When beta-FeSi2 ((010)-plane biaxial strain: -2%) is calculated with CHGNet 0.3.0+D3(BJ) (machine-learned potential), the average volume per atom is 11.9 Å³/atom. Experiment gives unstrained FeSi2 (Cmce) a volume of 12.54 Å³/atom (diffraction).

We ran MACE-MPA-0 (machine-learned potential) on Ge3Se4 (space group C2/m, No. 12) ((010)-plane biaxial strain: -1.6%) and found that its average volume per atom is 23.3 Å³/atom.

We ran r2SCAN on Ir4Rh5Ni (space group P4/mmm, No. 123) (-1% strain applied along the [001] axis) and found that its average volume per atom is 13.6 Å³/atom.

We ran r²SCAN+D3(BJ) on C10H6As4O4 (space group Fmmm, No. 69) ((001)-plane biaxial strain: -2.4%) and found that its average volume per atom is 14.1 Å³/atom.

We ran PET-OMat-S+D3(BJ) (machine-learned potential) on C2H9N4O4P (space group Cc, No. 9) (3 GPa) and found that its average volume per atom is 8.0 Å³/atom. Experimentally, C2H9N4O4P (Cc) at ambient pressure has a volume of 9.31 Å³/atom (293 K, diffraction).

We ran r2SCAN on K3NaNb4O12 (space group Im-3m, No. 229) ((111)-plane biaxial strain: -1.2%) and found that its average volume per atom is 12.5 Å³/atom.

We ran r²SCAN+rVV10 on Sc2AsSbO8 (space group Cmmm, No. 65) and found that its average volume per atom is 11.2 Å³/atom.

We ran PET-OMat-S (machine-learned potential) on YB6 (space group Pm-3m, No. 221) ((110)-plane biaxial strain: +1%) and found that its average volume per atom is 9.9 Å³/atom.

When WTiSi2 (space group Pmn21, No. 31) ((010)-plane biaxial strain: -2.4%) is calculated with PBEsol, the average volume per atom is 13.9 Å³/atom.

We ran LDA on Ge2ZnO2Cl2 (space group C2/m, No. 12) and found that its average volume per atom is 16.1 Å³/atom.

When S (space group Cmcm, No. 63) (4.5 GPa) is calculated with HSE06+D3, the average volume per atom is 20.2 Å³/atom. Experiment gives S (Fddd) at ambient pressure a volume of 25.76 Å³/atom (298 K, diffraction).

When BaSn2Te3 (space group P-3m1, No. 164) (+2.4% strain applied along the [0001] axis) is calculated with PET-OMat-S (machine-learned potential), the average volume per atom is 37.0 Å³/atom.

When C2HCl5 (space group Pnma) (+0.8% uniaxial strain along [001]) is calculated with rVV10, the average volume per atom is 20.6 Å³/atom.

When Fe2RuAl3 (space group P4/mmm, No. 123) is calculated with r2SCAN, the average volume per atom is 12.8 Å³/atom.

When FeCo2Ni2 (space group R3m) (-0.75% biaxial strain in the (0001) plane) is calculated with HSE06 (remark: doubtful), the average volume per atom is 11.7 Å³/atom.

When CoPd5Si3 (space group I-4m2) is calculated with PBEsol, the average volume per atom is 14.5 Å³/atom.